Computed values

GGA-PBE run on O8Ti3Zr [#1] (remark: doubtful) finished: orientationally averaged effective hole mass (harmonic average) = 2.856 m_0
GGA-PBE run on BaSc2HfO6 [R32] finished: CBM effective mass = 0.50 m_0
HSE06@PBE run on Se2Sn, 2D sheet finished: theoretical Eg = 1.40 eV
WC run on AsAuO6Sn2 [#25] (remark: doubtful: it includes the strain energy of another functional's geometry) finished: heat of formation = -0.92 eV per atom
GGA-PBEsol run on δ2-MoN finished: heat of formation = -0.36 eV per atom; vs observed: MoN (phase not stated): formation enthalpy = -17 kcal/mol
GGA-PBEsol run on cubic perovskite HfO3Sr finished: isotropic shear modulus μ (Hill approximation) = 105.7 GPa, Young's modulus (Voigt–Reuss–Hill average) = 264.2 GPa, C11 = 375.5 GPa, C12 = 76.35 GPa, C44 = 83.50 GPa; vs observed: HfO3Sr (orthorhombic perovskite, Pnma): shear modulus = 87.9 GPa (ceramic, 298 K, 91% dense, ultrasonic pulse-echo), Young's modulus = 220 GPa (ceramic, 298 K, 91% dense, ultrasonic pulse-echo)
r2SCAN meta-GGA run on Ag3Ni2Sr [#191], +0.5% (0001) biaxial strain (remark: doubtful) finished: density of states N(E) averaged over approximately EF ± 0.2 eV = 0.506 states/eV per atom
GGA-PBE run on O9TeW2 [#65], under 5 GPa pressure finished: unit cell dimension a = 7.375 Å, b = 12.64 Å, c = 3.800 Å, ρ = 5.992 g/cm³, average nearest-neighbour interatomic distance = 1.903 Å, shortest O–neighbor distance in the first coordination shell = 1.900 Å
rigid-ion Morse (force field) run on tetragonal O3SnSr, -1.5% (100) biaxial strain finished: average volume per atom = 13.1 Å3/atom; vs observed: unstrained O3SnSr (Pnma): volume = 13.13 Å³/atom (diffraction)
PET-OMat-S (machine-learned potential) run on GeSi4 [#160] finished: frequency of the lowest Γ-point optical mode (negative values denote imaginary frequencies) = 64.38 cm^-1
rVV10 run on GeSnTe4 [#164] finished: ρ = 6.233 g/cm³, average nearest-neighbour interatomic distance = 3.058 Å, unit cell dimension a = 4.418 Å, c = 11.06 Å, mean distance between the tellurium site and the 3 closest atoms = 3.058 Å
GGA-PBE run on Hg2MgSTe2 [#44], +1% [100] uniaxial strain (remark: doubtful: so small a gap may close between the k-points) finished: theoretical Eg = 0.05 eV
CHGNet 0.3.0 (machine-learned potential) run on WMoS3O [Imm2] (remark: doubtful: the cells may differ in a second way, such as a distortion that only some of them made, so their differences needn't come from the stated change) finished: E − E(Amm2 ordering) = -3.441 meV/atom
PET-OMat-S (machine-learned potential) run on Ga2Ge2MgZn [#156] finished: heat of formation = 0.03 eV per atom
HSE06 hybrid DFT run on Al3B5Sb8 [Pm] finished: theoretical Eg = 0.00 eV
GFN1-xTB (tight binding) run on MoNb2Se8W [#25] finished: average volume per atom = 18.4 Å3/atom
PBE+U run on Be3F9FeNa [#188] finished: unit cell dimension a = 6.503 Å, c = 9.654 Å
GGA-PBEsol run on In2Ni [#139] (remark: doubtful) finished: mean Fermi velocity ⟨vF⟩ = 7.087 10⁵ m/s
HSE06 hybrid DFT run on ScAlN2 [C2/m], -3% uniaxial strain along [001] finished: theoretical Eg = 1.71 eV
r²SCAN+D3(BJ)-ATM run on cubic diamond (C) (remark: without LO-TO splitting) finished: ω_max(Γ) = 1328 cm^-1; vs observed: highest zone-centre phonon = 1332 cm⁻¹ (diamond, single crystal, T2g, Raman)
r2SCAN meta-GGA run on MgCd2ZnSe4 [Amm2] finished: average volume per atom = 26.6 Å3/atom
GGA-PBEsol run on rutile-type Br2Ca [#136], +1% [110] uniaxial strain finished: unit cell dimension a = 6.780 Å, c = 4.305 Å, ρ = 3.355 g/cm³, average nearest-neighbour interatomic distance = 2.870 Å, shortest Ca–neighbor distance in the first coordination shell = 2.864 Å, maximum distance from Ca to its first-shell neighbors = 2.907 Å; vs observed: unstrained Br2Ca (Pnnm): density = 3.35 g/cm³ (298 K)
DFT-LDA run on Al3InO6 [#8], using the InGa3O6 cell parameters finished: CBM effective mass = 0.33 m_0
GGA-PBEsol run on Hf2S10SnZr2 [#164], (0001) in-plane biaxial strain of +1.5%, no out-of-plane cell relaxation finished: CBM effective mass = 0.55 m_0